First-principles data

[DFT-LDA] hexagonal indium monotelluride [P6_3/mmc]: volume = 34 Å3/atom [observed: InTe (Fm-3m): volume = 29.22 Å³/atom (diffraction)]